Computed values

* Pd₂AgSb, film with its surfaces parallel to the (110) planes, slab thickness of about 9 Å, surface indexed in the ordered cell: HSE06 (remark: doubtful) density of states within about 0.2 eV of the Fermi level 0.383 states/eV per atom
* (100) LaInO surface (P4/nmm), thickness t = 4.0 Å: PBEsol computed band gap 0.00 eV
* LaBi2Sb2 (Cmcm), (001) surface, 9.5 Å film: LDA work function 4.19 eV
* Zn3WN4 (I-42m): DD-RSH-CAM computed widest gap near the Fermi level 3.824 eV, computed gap between filled and empty levels 3.824 eV; vs measured: Zn3WN4 (Pmn21): band gap 4.0 eV (powder, diffuse reflectance)
* Y₅Co₂Si (Fmmm): r²SCAN density of states within about 0.4 eV of the Fermi level 0.912 states/eV per atom
* VW₈Mo₄ (R3̄m): PET-OMat-S (machine-learned potential) bulk modulus 274 GPa
* (001) pyrite-type PtO₂ surface, thickness t = 9.8 Å: r²SCAN surface energy 1.79 J/m2
* Nb4VIr5 (P4/mmm): PBEsol density of states within about 0.2 eV of the Fermi level 0.899 states/eV per atom, shear modulus (Hill average) 120.3 GPa, Young's modulus (Hill average) 316.3 GPa, elastic constant C11 467.1 GPa, elastic constant C12 150.3 GPa, elastic constant C13 219.4 GPa
* ZrNbSn₂S₈ (Pm), Bi on the Sn site (site 2 of 2), 1 of 8 replaced: r²SCAN+D3(BJ) substitution energy 0.40 eV
* KNaTeBr₆ (P312), neutral Na self-interstitial, supercell size: 27 atoms: PBEsol net spin moment of the cell 1 μB, largest spin moment on one atom 0.129 μB
* Ta₂RuN₃ (P6̄2m): PBEsol (remark: without LO-TO splitting) top optical phonon 743 cm-1
* RbO8 (C2/m): HSE06 density of states within about 0.2 eV of the Fermi level 0.170 states/eV per atom